Simulation summary

compound, symmetry, system, functional, remark, result, expt.
Fe2 P1 Si1(010) surface, "Pmc21, No. 26", 17.7 Å film, PET-MAD-S 1.6 (machine-learned potential), -, surface energy 3.62 J/m2, -
C2 Si1 Ti1, "P63mc, No. 186", "neutral C vacancy (next to 3 Si and 1 Ti), 32-atom cell, from the pure elements", DFT (PBEsol), -, defect formation enthalpy ΔH_f 2.08 eV, -
N1 Zr1, "P63/mmc, No. 194", -, WC, -, density of electronic states g(E) within roughly 0.4 eV on either side of the Fermi level 0.299 states/eV per atom, -
Bi1 S1 Sb1 Te2, -, two-dimensional (2D) nanosheet, HSE06 hybrid DFT, -, theoretical bandgap energy 1.34 eV, -
NaCl-type SnS, -, -, MACE-MPA-0 (machine-learned potential), -, highest Γ-point phonon frequency of the simulation cell 94.60 cm⁻¹, -
Cu1 Hf10 Sn7, "P-31m, No. 162", "neutral Hf vacancy (14-fold site), 36-atom cell, from the pure elements", PET-MAD-S 1.6 (machine-learned potential), -, defect formation enthalpy ΔH_f 2.29 eV, -
orthorhombic BaCl2(010) surface, "Pnma, No. 62", 7.1 Å film, HSE06@PBE, -, theoretical minimum direct band gap 6.564 eV, -
thorite (ThSiO4), -, "(110)-oriented surface, 10.1 Å film", DFT (PBEsol), -, E_vac − E_CBM 2.82 eV, -
Pd1 Se1, "P42/m, No. 84", "Sb dopant on a Pd site (site 3 of 3), 1 in 16", MACE-MPA-0 (machine-learned potential), -, substitutional energy 0.33 eV, -
Cd1 Mg2 O6 Zn3, "P31m, No. 157", -, DFT (PBEsol), -, incompressibility 128 GPa, -
WP2, Cmc21, -, DFT (PBEsol), -, V/N 14.5 Å3/atom, volume = 14.64 Å³/atom (diffraction)
S7 Te1 V2 W2, "P3m1, No. 156", "P dopant on a S site (site 7 of 7), 14.3% P", PBE+D3(BJ), -, a-axis length 3.199 Å; lattice parameter c 23.75 Å; average distance from the dopant site to its 3 nearest neighbors 2.427 Å; volume change per atom -0.668 %, -
Bi1 Cl8 Nb1, "P2, No. 3", -, r2SCAN+rVV10, -, theoretical bandgap energy 1.96 eV, -
Mo1 S1 Te3 V1, "P3m1, No. 156", "neutral Te vacancy (site 2 of 3), 24-atom cell", DFT-LDA, "doubtful: the average over energy may be far from the value at the Fermi level itself, and can even change the other way", density of electronic states g(E) within roughly 0.4 eV on either side of the Fermi level 0.471 states/eV per atom, -
rock-salt HfN, "Fm-3m, No. 225", "neutral N vacancy, 32-atom cell", DFT-LDA, -, "avg. 1NN radial relaxation around the defect (+ outward, − inward) 0.012 Å; maximum host-atom displacement Δr_max 0.018 Å", -
NiAs-type BiNi(10-10) surface, "P63/mmc, No. 194", 3.6 Å film, DFT (PBE), -, work function φ 4.52 eV, -
Co1 P2 Zr1, "P4/nmm, No. 129", "Hf dopant on a Zr site, 12.5% Hf", DFT (PBEsol), -, density of electronic states g(E) within roughly 0.4 eV on either side of the Fermi level 0.626 states/eV per atom, -
Ge3 N8 Sn3, "P-6, No. 174", "neutral Ge on the Sn site, 28-atom cell, from the pure elements", DFT (PBEsol), doubtful: it includes the strain energy of another functional's geometry, defect formation enthalpy ΔH_f -0.95 eV, -
ε-FeSi, P213, "P substituting for Si, 25% P", DFT (PBEsol), -, a-axis length 4.415 Å; average distance from the dopant site to its 13 nearest neighbors 2.541 Å; volume change per atom -0.578 %, -
FeCoB2, Pmn21, "(100) surface, 9.0 Å film", DFT (PBEsol), -, work function φ 5.11 eV, -
Mg1 N2 Sn1(11-20) surface, "R3m, No. 160", 5.1 Å film, r2SCAN meta-GGA, -, ionisation energy 5.04 eV, -
marcasite-type FeSe2(100) surface, -, 7.1 Å film, DFT (PBEsol), doubtful, theoretical bandgap energy 0.00 eV, "bulk FeSe2 (orthorhombic, Pnnm): band gap = 1.0 eV"
Al4P3Sb, P1, "S substituting for P (site 2 of 3), 1 in 12", DFT (PBEsol), -, substitutional energy 0.03 eV, -
Co1 Fe1 Pt2(110) surface, "Pmmm, No. 47", 6.6 Å film, DFT (PBEsol), -, net spin moment 1.44 Bohr magnetons per atom, -
IrS2, Pa-3, -, DFT (PBE), -, density of electronic states g(E) within roughly 0.4 eV on either side of the Fermi level 0.666 states/eV per atom, -
C1 Si6 Sn1, "R3m, No. 160", "Sb dopant on a Sn site, 1 in 4", DFT-LDA, doubtful: it includes the strain energy of another functional's geometry, substitutional energy 0.31 eV, -
Hg1 Mg1 S2, "R3m, No. 160", -, DFT (PBE), -, ΔE_f -0.76 eV atom⁻¹, -
GaAlP2, Pmn21, "neutral Al vacancy, 32-atom cell, from the pure elements", DFT (PBEsol), doubtful: it includes the strain energy of another functional's geometry, defect formation enthalpy ΔH_f 5.08 eV, -
Co3 Fe2 Ni3, "P4mm, No. 99", -, EAM (force field), -, VRH shear modulus G 60.45 GPa; isotropic Young's modulus in the Voigt–Reuss–Hill (VRH) scheme 161.1 GPa; elastic stiffness constant C11 193.9 GPa; elastic stiffness constant C12 143.8 GPa; elastic stiffness constant C13 143.6 GPa; elastic stiffness constant C33 193.0 GPa, -
CaAl2Ge2, P-3m1, "(11-20) surface, 8.4 Å film", PBEsol+D3(BJ), -, ionisation energy 3.88 eV, -
Ge1 O4 Si1(001) surface, "P21, No. 4", 21.1 Å film, DFT (PBE), -, ionisation energy 8.07 eV, -
baddeleyite-type TaNO(001) surface, -, 10.3 Å film, HSE06@PBE, -, theoretical bandgap energy 3.12 eV, bulk TaNO (P21/c): band gap = 2.5 eV (approximate value)